DFT results

cubic ordered Zn₀.₂₅Cd₀.₇₅Te (space group P4̄3m) by SevenNet-0 (machine-learned potential) -> ZnTe–CdTe mixing energy (R3m endmembers as reference) 4.991 meV atom⁻¹
rhombohedral MgScGaO₄ (space group R3m) by DFT (PBEsol) -> a 3.299 angstrom, cell parameter along the c axis 25.05 angstrom, density ρ 4.283 g/cm^3, average nearest-neighbor distance ⟨dNN⟩ 1.971 angstrom, minimum atomic pair distance r_min 1.906 angstrom
TiRuNiAl (space group P4mm), (110) surface, 6.4 Å film by DFT (PBE) -> near-Fermi-level density of states (DOS, window half-width ≈ 0.2 eV) 0.479 states/eV per atom
orthorhombic MgCuAl₂ (space group Cmcm) by PBE+D4 -> near-Fermi-level density of states (DOS, window half-width ≈ 0.4 eV) 0.257 states/eV per atom
rhombohedral SnSi₁₁ (space group R3), neutral vacancy on the Si sublattice (site 7 of 7), 24-atom cell, Si-rich growth conditions by r2SCAN meta-GGA -> formation energy E_f 3.99 eV
(112̄0)-oriented A-type Sc₂O₃ surface, 10.1 Å slab by HSE06 hybrid DFT -> calculated electronic band gap 4.38 eV; vs observed: bulk Sc2O3 (cubic, Ia-3): band gap = 6.0 eV
orthorhombic TiNb₂MoN₄ (space group Pmm2), neutral vacancy on the Nb sublattice (site 2 of 2), cell size N_atoms = 32 by DFT (PBEsol) -> near-Fermi-level density of states (DOS, window half-width ≈ 0.4 eV) 0.277 states/eV per atom
(010)-oriented monoclinic ordered In₀.₅Al₀.₂₅Ga₀.₂₅P surface (space group Cm), 4.0 Å slab by r2SCAN meta-GGA -> surface energy σ 0.65 J/m²
Ge2N2O (space group Cmc21) by PBE+D3(BJ) (remark: doubtful: it includes the strain energy of another functional's geometry) -> formation enthalpy -0.51 eV/atom
(112̄0)-oriented hexagonal GaVC₂ surface (space group P6₃mc), 8.2 Å slab by HSE06 hybrid DFT -> ionisation energy 4.88 eV
orthorhombic BaSiN₂ (space group Cmce) by DFT (PBE) -> volume per atom 15.8 Å³/atom; vs observed: volume = 15.09 Å³/atom (150 K, diffraction)
rhombohedral Mg₂LaTaO₆ (space group R3̄) by DFT (PBEsol) -> calculated lowest direct bandgap 4.314 eV
TiSnO4 (space group Cmmm) by HSE06 hybrid DFT -> calculated electronic band gap 3.33 eV
Ru5Rh2 (space group C2/m) by PET-OMat-S (machine-learned potential) -> formation enthalpy 0.07 eV/atom
TaMoCN (space group P3m1), (11-20) surface, 5.9 Å film by revPBE (remark: doubtful: it includes the strain energy of another functional's geometry) -> surface energy σ 2.23 J/m²
hexagonal NbMoTe₄ (space group P6̄m2), neutral vacancy on the Te sublattice (next to 3 Nb), cell size N_atoms = 24 by r2SCAN meta-GGA -> near-Fermi-level density of states (DOS, window half-width ≈ 0.4 eV) 0.257 states/eV per atom
(010)-oriented monoclinic CaCd₂C₃N₆ surface (space group C2/m), 10.7 Å slab by r2SCAN meta-GGA -> electron affinity 2.58 eV
(110)-oriented cubic TiCo surface (space group Pm3̄m), 8.3 Å slab by EAM (force field) -> surface energy σ 1.70 J/m²
monoclinic Li₂VO₂F (space group C2/m) by r2SCAN meta-GGA -> formation enthalpy -2.67 eV/atom
SrCa6Pb (space group P4/mmm) by DFT (PBEsol) -> a 5.286 angstrom, cell parameter along the c axis 10.63 angstrom
hexagonal ScAlCO (space group P6₃mc), neutral Sc interstitial, cell size N_atoms = 32 by DFT (PBEsol) -> maximum change in position of a host atom 0.245 angstrom
(111)-oriented L12 PdCu₃ surface (space group Pm3̄m), 8.6 Å slab by WC -> work function 4.91 eV
LaCo2Ge2 (space group I4/mmm), (101) surface, 11.4 Å film by r2SCAN meta-GGA -> work function 4.51 eV
monoclinic ordered YSc₀.₅Al₀.₅N₂ (space group P2/m), neutral vacancy on the Y sublattice (site 1 of 2), 32-atom host supercell, chemical potentials taken from the elemental phases by RPBE (remark: doubtful: it includes the strain energy of another functional's geometry) -> formation energy E_f 7.96 eV
(001)-oriented monoclinic Al₂Si₂O₇ surface (space group C2/c), 4.4 Å slab by DFT (PBEsol) -> surface energy σ 1.53 J/m²
dhcp Al (space group P6₃/mmc), neutral interstitial N atom, 48-atom host supercell, chemical potentials taken from the elemental phases by r2SCAN+D4 (remark: doubtful) -> formation energy E_f -0.78 eV
SrPbO3 (space group Imma) by DFT (PBEsol) -> formation enthalpy -1.82 eV/atom; vs observed: SrPbO3 (Pnma): formation enthalpy = -949.4 kJ/mol, or -1.968 eV/atom (powder, 298.15 K, isoperibol solution calorimetry in 6M HCl)
orthorhombic ordered Sn₀.₅Si₀.₅O₂ (space group Immm) by MACE-MPA-0 (machine-learned potential) -> maximum zone-centre vibrational frequency of the computational cell 860.0 cm^-1
(111)-oriented fcc Ru surface, 8.8 Å slab by r2SCAN meta-GGA (remark: doubtful: it includes the strain energy of another functional's geometry) -> surface energy σ 2.63 J/m²
ZB InP by DFT-LDA -> hole effective mass (harmonic mean over directions) 0.101 m0, Voigt–Reuss–Hill shear modulus 33.97 GPa, Young's modulus E in the Hill approximation 87.87 GPa, C11 100.5 GPa, C12 56.15 GPa, C44 45.19 GPa; vs observed: hole mass = 0.64 m_e (weighted average), shear modulus = 34.3 GPa (isotropic average of measured elastic constants), Young's modulus = 93.8 GPa (zincblende, isotropic polycrystal average), C11 = 102.2 GPa (single crystal, 298 K), C12 = 57.3 GPa (zinc blende, 300 K), C44 = 46 GPa
(0001)-oriented β-Ge₃N₄ surface (space group P6₃/m), 6.2 Å slab by r2SCAN meta-GGA -> surface energy σ 2.19 J/m²
(112̄0)-oriented hexagonal TaC surface (space group P6₃/mmc), 7.4 Å slab by DFT (PBE) -> work function 4.15 eV; vs observed: TaC (Fm-3m): work function = 3.8 eV